DFT results

Crystal & Symmetry & System & Functional & Remark & Cell volume per atom [Å3/atom] & measured \\
\hline
Ta2Ni2GeSi & Pmc21 & - & DFT-PBEsol & - & 13.5 & - \\
Ba2FeBiO6 & Fm-3m & - & AM05 & not the ground state & 14.1 & - \\
Ba$_{3}$Mg$_{2}$Cu$_{2}$Bi$_{4}$ & #164 & - & DFT-PBEsol & - & 31.2 & - \\
LuLi3As2 & P-3m1, #164 & - & DFT-HSE06 & - & 16.8 & - \\
Ni$_{6}$AgAuZn$_{4}$ & #139 & - & PET-OMat-S (machine-learned potential) & - & 12.7 & - \\
MnGa$_{2}$Al$_{6}$ & #189 & P$\bar{6}$2m-ordered, unlike-pair fraction 67% & SOGGA & not the ground state; doubtful & 14.9 & - \\
Sc6TiV3Ag2 & I4mm & - & DFT-r2SCAN & not the ground state; doubtful & 19.9 & - \\
NbRuCoGa & #216 & - & LAK & - & 14.6 & - \\
ordered In$_{0.625}$Ga$_{0.375}$P$_{0.5}$As$_{0.5}$ & #8 & - & DFT-PBEsol & - & 24.6 & - \\
Ru2Ir3Co & Amm2 & +2% uniaxial strain along [100] & SevenNet-0 (machine-learned potential) & - & 13.9 & - \\
CaNi2Al & P4/mmm & - & DFT-r2SCAN & - & 15.2 & - \\
SnTaO$_{3}$ & #5 & biaxial ε$_{∥}$ = +0.8%, (100) plane & DFT-r2SCAN & - & 16.9 & unstrained SnTaO3 (Pm-3m): volume = 11.68 Å³/atom (diffraction) \\